Computed values

compound; symmetry; system; functional; remark; result; lab value
BaNbRhAs2; I-4m2; -; MS1; -; D(E) averaged from about 0.2 eV below to about 0.2 eV above E_F 0.751 states/eV per atom; -
PtN2O2; R-3m; -; rVV10; -; "calculated maximum bandgap in the neighbourhood of the Fermi energy 1.540 eV; calculated ε(lowest unoccupied) − ε(highest occupied) 1.540 eV"; -
Ta4AlC3 MAX phase; -; -; MS-PBEl; -; D(E) averaged from about 0.4 eV below to about 0.4 eV above E_F 0.294 states/eV per atom; -
Ti3RhZn2 (110); P4mm; thickness t = 8.8 Å; HSE12s+SOC; doubtful: it includes the strain energy of another functional's geometry; surface energy σ 2.00 J m⁻²; -
Ti4Nb3Pd; Pmmm; -; HSEsol; -; D(E) averaged from about 0.4 eV below to about 0.4 eV above E_F 1.151 states/eV per atom; -
BaCrS2; P4/nmm; -; hybrid DFT (HSE06); -; maximum site-projected spin moment 3.503 μ_B; -
ScTaN2 (11-20); P63/mmc; thickness t = 4.6 Å; DFT-PBEsol; -; work function Φ 3.44 eV; -
Li2O; Fm-3m; (110) surface, 8.1 Å film; PBEsol+D3(BJ); -; ionization potential (IP) 4.93 eV; -
cobalt distannide; I4/mcm, no. 140; Na at the Co position, 1-in-8 replacement; hybrid DFT (HSE06); -; D(E) averaged from about 0.4 eV below to about 0.4 eV above E_F 0.382 states/eV per atom; -
Al2GeSiO7; Cc; neutral oxygen-site vacancy (V_O) (site 4 of 7), cell size N_atoms = 44; hybrid DFT (HSE06); -; "mean outward NN displacement Δr around the defect -0.088 Å; largest displacement magnitude among host-lattice atoms 0.334 Å"; -
Cs2AgRhF6 (110); Fm-3m; thickness t = 6.2 Å; hybrid DFT (HSE06); -; "average nearest-neighbour interatomic distance 2.199 Å; film thickness measured between the outermost atomic centers 5.486 Å; shortest interatomic distance 1.940 Å"; -
ilmenite-type CdSnO3; -; -; SevenNet-0 (machine-learned potential); -; average volume per atom 13.6 A^3/atom; -
SrCa7N4H4; R3m; -; PET-OMAD-S (machine-learned potential); -; "transverse acoustic velocity v_T in polycrystalline form 3.911 km/s; Debye temperature from elastic constants 510.3 K"; -
Sc3AgZn8; P3m1; -; r2SCAN+SOC; doubtful: it includes the strain energy of another functional's geometry; ΔE_mix vs. P63/mmc ScZn2 and P63/mmc AgZn2 -30.94 meV atom⁻¹; -
pyrite-type PbO2; -; oxygen-site chlorine (Cl_O), 1/16 substitution; hybrid DFT (HSE06); -; calculated ε(lowest unoccupied) − ε(highest occupied) 0.000 eV; -
C14 Laves phase Mg2Cu3Si; -; -; hybrid DFT (HSE06); -; D(E) averaged from about 0.4 eV below to about 0.4 eV above E_F 0.177 states/eV per atom; -
Y2Fe2Ga; P2/m; -; DFT (r2SCAN); -; "a-axis lattice constant 3.663 Å; lattice parameter b 4.119 Å; c-axis length 6.646 Å; mass density 6.199 g/cm³; average nearest-neighbour interatomic distance 2.528 Å; average distance between Ga and its 2 nearest neighbours 2.677 Å"; -
Ba2Ca7; P-31m; (0001) surface, 9.7 Å film; SevenNet-l3i5 (machine-learned potential); -; surface energy σ 0.21 J m⁻²; -
Ca2Ni4ZnP3; P-4m2; neutral C interstitial, 30-atom cell; DFT (r2SCAN); -; largest displacement magnitude among host-lattice atoms 0.682 Å; -
Ti4O5; I4/m; V substituting for Ti, 1 in 16; DFT-PBEsol; doubtful; net μ_spin per cell 1.621 μ_B; -
GeI2; P-3m1; 2D sheet, layer count 2; hybrid DFT (HSE06); -; conduction band minimum below the vacuum level 3.55 eV; -
UV2O6; P-31m; neutral vanadium-site vacancy (v_V), cell size N_atoms = 27; DFT-PBEsol; -; "net μ_spin per cell 7 μ_B; maximum site-projected spin moment 0.880 μ_B"; -
Mg3Sn2ZnO6; Pm; Sb substituting for Sn (site 1 of 2), 1 in 4; DFT (LDA); doubtful: it includes the strain energy of another functional's geometry; energy of substitution 1.48 eV; -
YSc4N5; I4/m; -; PET-MAD-S 1.6+D3(BJ) (machine-learned potential); without LO-TO splitting; highest-frequency Γ mode without LO–TO splitting 575 cm^-1; -
SrZnO2; P3121; oxygen-site nitrogen (N_O), 1/18 substitution; DD-RSH-CAM; doubtful; calculated maximum bandgap in the neighbourhood of the Fermi energy 4.092 eV; SrZnO2 (Pnma): band gap = 3.95 eV (nanostructure, optical absorption edge)
Nb5Ge (010); Cmmm; thickness t = 6.8 Å; hybrid DFT (HSE06); -; work function Φ 5.11 eV; -
HfVS2Se2; -; vanadium-site bismuth (Bi_V) in a sheet, 1/6 substitution; DFT (r2SCAN); -; work function Φ 6.05 eV; -
Ti2Ta2NbRu5 (101); P4/mmm; thickness t = 12.0 Å; r2SCAN+SOC; -; D(E) averaged from about 0.2 eV below to about 0.2 eV above E_F 0.672 states/eV per atom; -
Na2Ba2UO2S4; P-1; Cd substituting for Na, 16.7% Cd; DFT-PBEsol; -; "a-axis lattice constant 6.394 Å; lattice parameter b 6.666 Å; c-axis length 6.698 Å; average distance from the impurity site to its closest neighbour 2.581 Å; change in average atomic volume 0.123 %"; -
CaPdAs2; P21/m; arsenic-site gallium (Ga_As) (4-fold site), 1/16 substitution; BEEF-vdW; -; D(E) averaged from about 0.4 eV below to about 0.4 eV above E_F 0.357 states/eV per atom; -
Sr2ZnGa4Al3; P-4m2; neutral Al-on-Ga antisite (site 1 of 3), 30-atom cell, from the pure elements; DFT-PBEsol; -; formation enthalpy 0.28 eV; -
BaNiRuGe2; I-4m2; -; DFT-PBEsol; -; average volume per atom 19.9 A^3/atom; -